Simulation summary

Within r2SCAN+rVV10, Ag2BeBr4 (space group I-42m, no. 121) is found to have a formation energy of -0.69 eV/atom.

CN3SO2F3 (space group P21/c, no. 14) was studied in r2SCAN+rVV10, where its electron effective mass along [101] equals 5.3 m_0, its electron effective mass me* along the b direction equals 14 m_0 and its electron effective mass at 17° from [10−1] equals 19 m_0.

Within r2SCAN+U, LiFeSe4O10 (space group Pnc2, no. 30) is found to have a main component Vzz of the EFG tensor at Li of -0.042 ×10²¹ V/m², a quadrupole asymmetry parameter for lithium of 0.86, a modulus of the lithium nuclear quadrupole coupling e²Qq/h of 0.040 MHz, a highest Li NQR frequency of 0.023 MHz, a main component Vzz of the EFG tensor at Fe of -3.38 ×10²¹ V/m² and a quadrupole asymmetry parameter for iron of 0.33.

La3AcCu2O8 (space group P4mm) was studied in r2SCAN+U, where its La 5d orbital occupancy per atom equals 1.2, its DOS-weighted average of E − E_VBM over occupied La 5d states equals -1.99 eV, its La 4f orbital occupancy per atom equals 0.2, its DOS-weighted average of E − E_VBM over occupied La 4f states equals -1.03 eV, its Cu 3d orbital occupancy per atom equals 9.3 and its DOS-weighted average of E − E_VBM over occupied Cu 3d states equals -3.91 eV.

La8CoRh2Ir (space group P2/m, no. 10) was studied in DFT (r2SCAN), where its Rh 4d orbital occupancy per atom equals 8.3, its barycentre of the filled part of the Rh 4d band referenced to the Fermi energy equals -2.89 eV, its Ir 5d orbital occupancy per atom equals 8.0 and its barycentre of the filled part of the Ir 5d band referenced to the Fermi energy equals -3.00 eV.

Within r2SCAN+rVV10, La2OSe2 (space group Pnma, no. 62) is found to have an average atomic basin volume of lanthanum from Bader analysis of 20.9 Å³, an average atomic basin volume of oxygen from Bader analysis of 13.5 Å³ and an average atomic basin volume of selenium from Bader analysis of 35.2 Å³.

BaZnSn (space group P4/nmm, no. 129) was studied in DFT (r2SCAN), where its cell volume per atom equals 30.6 Å³/atom. Experimentally, BaZnSn (P63/mmc) has a volume of 31.37 Å³/atom (diffraction).

Sc4PdCuGa2 (space group R-3m, no. 166) was studied in DFT (r2SCAN), where its unscreened plasma frequency equals 3.40 eV, its square root of the mean-square Fermi velocity equals 4.06 ×10⁵ m/s, its ρλ equals 19.2 ×10⁻¹⁶ Ω m², its minimum plasma frequency equals 3.39 eV, its Drude plasma energy (maximum over directions) equals 3.40 eV and its figure of merit ρλ along the optimal transport axis equals 18.9 ×10⁻¹⁶ Ω m².

Within r2SCAN+rVV10, BiMnSe2 (space group R-3m, no. 166) is found to have an unscreened plasma frequency of 4.89 eV, a square root of the mean-square Fermi velocity of 7.38 ×10⁵ m/s, a ρλ of 16.9 ×10⁻¹⁶ Ω m², a minimum plasma frequency of 3.43 eV, a Drude plasma energy (maximum over directions) of 5.47 eV and a figure of merit ρλ along the optimal transport axis of 14.3 ×10⁻¹⁶ Ω m².

K4Ce3ThSe8 (space group R-3m, no. 166) was studied in r2SCAN+rVV10, where its calculated SOC-corrected band gap equals 0.00 eV.

SrIr2Zn2 (space group I4/mmm) was studied in DFT (r2SCAN), where its Sr 4d contribution to N(EF) in states per eV per Sr atom equals 0.15, its Ir 5d contribution to N(EF) in states per eV per Ir atom equals 0.31 and its Zn 3d contribution to N(EF) in states per eV per Zn atom equals 0.010.

Within DFT (r2SCAN), Zr6FeBi2 (space group P-62m) is found to have a cell volume per atom of 22.3 Å³/atom.

Within DFT (r2SCAN), SrCa2PdN (space group P4/mmm, no. 123) is found to have a modulus of the calcium nuclear quadrupole coupling e²Qq/h of 11.4 MHz, a highest Ca NQR frequency of 2.44 MHz, a main component Vzz of the EFG tensor at N of 0.50 ×10²¹ V/m², a quadrupole asymmetry parameter for nitrogen of 0.00, a modulus of the nitrogen nuclear quadrupole coupling e²Qq/h of 0.246 MHz and a highest N NQR frequency of 0.184 MHz.

Within DFT (r2SCAN), Rh2PtSn (space group P4/mmm, no. 123) is found to have a bulk modulus of 224 GPa.

Sc2NTe (space group R-3m, no. 166) was studied in DFT (r2SCAN), where its D(EF) equals 0.62 per eV per atom.

K5AgO2Se (space group P4/mmm, no. 123) was studied in r2SCAN+rVV10, where its average atomic basin volume of potassium from Bader analysis equals 22.0 Å³, its average atomic basin volume of silver from Bader analysis equals 38.6 Å³, its average atomic basin volume of oxygen from Bader analysis equals 17.1 Å³ and its average atomic basin volume of selenium from Bader analysis equals 50.9 Å³.

Mg2FePd9 (space group P4/mmm, no. 123) was studied in DFT (r2SCAN), where its logarithmic derivative of the magnetic moment with respect to volume equals 0.43 and its hydrostatic bulk modulus equals 154 GPa.

Within r2SCAN+rVV10, Cs6Po2Se (space group Immm, no. 71) is found to have a valence-band separation Ev1 − Ev2 of 0.00 eV.

MnCrV4O12 (space group P1, no. 1) was studied in r2SCAN+U, where its dNN(V–O) equals 1.64 Å, its dNN(Cr–O) equals 1.97 Å and its dNN(Mn–O) equals 2.03 Å.

KCaPuBr6 (space group P-31c, no. 163) was studied in hybrid DFT (HSE06), where its calculated band-gap energy equals 3.60 eV.

Sc6Mg2CN (space group Fm-3m, no. 225) was studied in DFT (r2SCAN), where its C_abs/V of a small sphere in water (400–700 nm) equals 15 μm²/μm³ and its C_abs/V of a small sphere in water (700–1350 nm) equals 5.2 μm²/μm³.

Within DFT (r2SCAN), Ta2Ru5Si (space group Pbam) is found to have an elastic stiffness constant C44 of 169 GPa, an elastic stiffness constant C55 of 171 GPa and an elastic stiffness constant C66 of 102 GPa.

NaScSi2O6 (space group C2/c) was studied in GW (G0W0 from r2SCAN), where its calculated band-gap energy equals 8.70 eV.

Within DFT (r2SCAN), Y3RuZn2 (space group P4/mmm, no. 123) is found to have an unscreened plasma frequency of 4.65 eV, a square root of the mean-square Fermi velocity of 4.96 ×10⁵ m/s, a ρλ of 11.8 ×10⁻¹⁶ Ω m², a minimum plasma frequency of 4.25 eV, a Drude plasma energy (maximum over directions) of 4.83 eV and a figure of merit ρλ along the optimal transport axis of 10.9 ×10⁻¹⁶ Ω m².